cubic BAs (space group F-43m); PET-OMAD-S (machine-learned potential); polycrystalline shear modulus in the Voigt-Reuss-Hill approximation: 107.0 GPa; Hill-averaged Young's modulus: 253.4 GPa; elastic constant C11: 242.0 GPa; elastic constant C12: 79.51 GPa; elastic constant C44: 128.7 GPa; ν_VRH: 0.184; vs experiment: shear modulus 128 GPa (zincblende, single crystal, averaged), Young's modulus 388 GPa (cubic, single crystal), C11 285 GPa (zinc blende, single crystal, surface acoustic waves and picosecond ultrasonics), C12 79.5 GPa (cubic, single crystal, 298 K), C44 149 GPa (cubic, single crystal, 298 K), Poisson's ratio 0.22 (cubic)
Zr4CN3 (space group Pm-3m); r²SCAN; polycrystalline shear modulus in the Voigt-Reuss-Hill approximation: 167.6 GPa; Hill-averaged Young's modulus: 412.7 GPa; mixing energy relative to ZrN and ZrC in the Fm-3m structure: -32.65 meV per atom; ν_VRH: 0.232; longitudinal wave velocity of the polycrystalline aggregate: 8.239 km s⁻¹; transverse acoustic velocity vT in polycrystalline form: 4.869 km s⁻¹
ordered SnS1.25Se0.75 (space group Pm); PET-OMAD-S+D3(BJ) (machine-learned potential); polycrystalline shear modulus in the Voigt-Reuss-Hill approximation: 23.07 GPa; Hill-averaged Young's modulus: 58.40 GPa; ν_VRH: 0.266
Na2ClF (space group P4/mmm); PBE; polycrystalline shear modulus in the Voigt-Reuss-Hill approximation: 18.46 GPa; Hill-averaged Young's modulus: 45.96 GPa; mixing energy relative to NaF and NaCl in the Fm-3m structure: 120.9 meV per atom; ν_VRH: 0.245; longitudinal wave velocity of the polycrystalline aggregate: 4.952 km s⁻¹; transverse acoustic velocity vT in polycrystalline form: 2.879 km s⁻¹
Cs2CdS2O6 (space group R-3m); LDA; polycrystalline shear modulus in the Voigt-Reuss-Hill approximation: 23.28 GPa; Hill-averaged Young's modulus: 60.30 GPa; elastic constant C11: 113.4 GPa; elastic constant C12: 52.16 GPa; elastic constant C13: 28.72 GPa; elastic constant C33: 48.45 GPa
Ru4AlGe3 (space group Im-3m); PBE; polycrystalline shear modulus in the Voigt-Reuss-Hill approximation: 78.08 GPa; Hill-averaged Young's modulus: 208.7 GPa; highest phonon frequency at q = 0 for the cell used in the calculation: 301.9 1/cm; mixing energy relative to RuGe and RuAl in the Pm-3m structure: -20.89 meV per atom; ν_VRH: 0.336; longitudinal wave velocity of the polycrystalline aggregate: 5.689 km s⁻¹
cuprite cuprous oxide; MACE-MPA-0 (machine-learned potential); polycrystalline shear modulus in the Voigt-Reuss-Hill approximation: 8.61 GPa; Hill-averaged Young's modulus: 25.20 GPa; elastic constant C11: 130.9 GPa; elastic constant C12: 107.3 GPa; elastic constant C44: 6.95 GPa; ν_VRH: 0.464; vs experiment: shear modulus 10.3 GPa (single crystal, ultrasonic), Young's modulus 30.12 GPa, C11 126.1 GPa (cuprite, 293 K), C12 100.3 GPa (pulse-echo), C44 10.9 GPa (cubic), Poisson's ratio 0.455 (Cu2O type, Hill average from single-crystal elastic constants, ultrasonic pulse)
Al2Ga3BP6 (space group Cm); PET-OMAD-S (machine-learned potential); polycrystalline shear modulus in the Voigt-Reuss-Hill approximation: 51.84 GPa; Hill-averaged Young's modulus: 130.2 GPa; highest phonon frequency at q = 0 for the cell used in the calculation: 613.5 1/cm; mixing energy relative to GaBP2 and GaAlP2 in the R3m structure: -6.453 meV per atom
magnesium tin bromide (MgSn2Br6) (space group P-31m); PET-MAD-S 1.6+D3(BJ) (machine-learned potential); polycrystalline shear modulus in the Voigt-Reuss-Hill approximation: 12.09 GPa; Hill-averaged Young's modulus: 32.30 GPa; elastic constant C11: 44.94 GPa; elastic constant C12: 25.00 GPa; elastic constant C13: 27.63 GPa; elastic constant C33: 45.02 GPa
NaCl-type lithium hydride; PBEsol; polycrystalline shear modulus in the Voigt-Reuss-Hill approximation: 44.41 GPa; Hill-averaged Young's modulus: 96.06 GPa; elastic constant C11: 92.67 GPa; elastic constant C12: 11.06 GPa; elastic constant C44: 46.99 GPa; vs experiment: shear modulus 35.6 GPa (powder, ultrasonic pulse-echo), Young's modulus 77.6 GPa (polycrystal, 298 K, 7Li isotope, ultrasound), C11 63.6 GPa (single crystal, ultrasonic sound velocity), C12 15 GPa (single crystal, 298 K, natural Li isotopes, adiabatic), C44 42.4 GPa (single crystal, ultrasonic sound velocity)
InGaSc4N6 (space group Cm); PET-OMat-S (machine-learned potential); polycrystalline shear modulus in the Voigt-Reuss-Hill approximation: 61.34 GPa; Hill-averaged Young's modulus: 160.8 GPa; highest phonon frequency at q = 0 for the cell used in the calculation: 645.0 1/cm; ν_VRH: 0.311; longitudinal wave velocity of the polycrystalline aggregate: 6.981 km s⁻¹; transverse acoustic velocity vT in polycrystalline form: 3.659 km s⁻¹
copper indium diselenide (space group P-4m2); PET-MAD-S 1.6 (machine-learned potential); polycrystalline shear modulus in the Voigt-Reuss-Hill approximation: 21.22 GPa; Hill-averaged Young's modulus: 56.83 GPa; elastic constant C11: 96.53 GPa; elastic constant C12: 30.88 GPa; elastic constant C13: 50.15 GPa; elastic constant C33: 73.98 GPa; vs experiment: CuInSe2 (I-42d): shear modulus 21.81 GPa (polycrystal, 295 K, from pulse-echo speeds of sound); CuInSe2 (chalcopyrite, I-42d): Young's modulus 68.8 GPa (ultrasound)